Within r²SCAN, BaSr2NiO4 (C2/c) is found to have a volume of 16 A^3/atom.
β-TiCu3 (uniaxially strained by -1% along [100]) was studied in r²SCAN, where its volume equals 13 A^3/atom.
Rb3AgMg4Sb4 (I4mm) was studied in GGA-PBEsol, where its formation enthalpy equals -0.4 eV atom⁻¹.
Within r2SCAN+SOC, Ca4Pd4ZnCd (C2/m) (remark: doubtful: it includes the strain energy of another functional's geometry) is found to have a formation enthalpy of -0.7 eV atom⁻¹.
Within r2SCAN+SOC, BaMgHg2Al2 (P-3m1) is found to have a calculated band-gap energy of 0.0 eV.
Sr2Zn3Ge (R-3m) was studied in rMS-RPBEl, where its electronic DOS in a window of about ±0.2 eV centered on the Fermi energy equals 0.495 states/eV per atom.
SrMgZn4 (P6/mmm) was studied in HSE06, where its calculated band-gap energy equals 0.0 eV.
NaAlS2 (R3m) was studied in AM05, where its formation enthalpy equals -1.3 eV atom⁻¹.
AlTlBi2 (I-42d) was studied in SevenNet-0 (machine-learned potential), where its stiffness matrix element C44 equals 12.97 GPa, its Poisson's ratio (Voigt–Reuss–Hill average) equals 0.371, its longitudinal wave speed c_L in a polycrystal equals 2.405 km s⁻¹, its speed of sound (shear waves, polycrystal) equals 1.090 km s⁻¹ and its θ_D from the mean sound velocity equals 108.3 K.
Within rVV10, HfSn4S6Se4 (P3m1) is found to have a m_h* (harmonic average over directions) of 0.274 m_0, a G_VRH of 20.17 GPa, a Young's modulus (Voigt–Reuss–Hill average) of 50.99 GPa, a stiffness matrix element C11 of 109.1 GPa and a stiffness matrix element C12 of 30.43 GPa.
Within MACE-MPA-0 (machine-learned potential), Sc4AlC2Sb (P-6m2) is found to have a formation enthalpy of -0.6 eV atom⁻¹.
Within HSE06, Sr2MgS3 (P-3m1) is found to have a formation enthalpy of -2.0 eV atom⁻¹.
Within GGA-PBEsol, β-plumbic oxide (P42/mnm) (uniaxially strained by -1.5% along [100]) is found to have a lowest Γ-point phonon frequency excluding acoustic modes (imaginary reported as negative) of -27.00 1/cm.
Within GGA-PBEsol, anti-NiAs-type niobium(III) nitride (uniaxially strained by +1.6% along [0001]) is found to have an electronic DOS in a window of about ±0.2 eV centered on the Fermi energy of 0.204 states/eV per atom, a mean Fermi velocity ⟨v_F⟩ of 4.395 10⁵ m/s, a direction-averaged Drude plasma frequency of 3.215 eV, a basal-plane Drude plasma energy ħω_p of 3.017 eV, a Drude plasma energy ħω_p along the c axis of 3.579 eV and a ⟨ρλ⟩ (orientational average) of 22.94 10⁻¹⁶ Ω m². Measurements on NbN (Fm-3m) find a plasma energy of 9.15 eV (film, Drude-Lorentz fit to a published dielectric function) and a plasma energy of 7.17 eV (film, 295 K, Drude-Lorentz fit to published optical spectra).
SrPtAs2O8 (C2/m) was studied in r²SCAN (remark: doubtful: two programs disagree under PBEsol), where its average nearest-neighbour interatomic distance equals 1.787 angstrom.
Within DD-RSH-CAM, MgAs2 (I4122) (at 3 GPa) is found to have a calculated band-gap energy of 1.5 eV.
B2 CoGa (+2% axial strain along [001] at fixed cross-section) was studied in SG4, where its elastic strain energy equals 2.978 meV atom⁻¹ and its uniaxial normal stress (compression negative) equals 4.394 GPa.
YBiO4 (P2/c) was studied in MACE-MPA-0 (machine-learned potential), where its compression modulus equals 118 GPa.
Mg2HgZn3S6 (P3m1) was studied in HSE06, where its electron band mass equals 0.22 m_0.
LaGaSi (Pmmm) was studied in GGA-PBEsol, where its formation enthalpy equals -0.8 eV atom⁻¹.
BaAgZn2Ga (Imm2) was studied in PET-OMAD-S (machine-learned potential), where its formation enthalpy equals -0.2 eV atom⁻¹.
Within OFR2, TiNiSi2 (P4/nmm) (remark: doubtful: it includes the strain energy of another functional's geometry) is found to have a formation enthalpy of -0.6 eV atom⁻¹.
Within GGA-PBEsol, NbPtSi (P4/nmm) is found to have a compression modulus of 229 GPa.
Within LDA, Pb3MgSnS5 (R3m) (remark: doubtful: it includes the strain energy of another functional's geometry) is found to have a formation enthalpy of -0.7 eV atom⁻¹.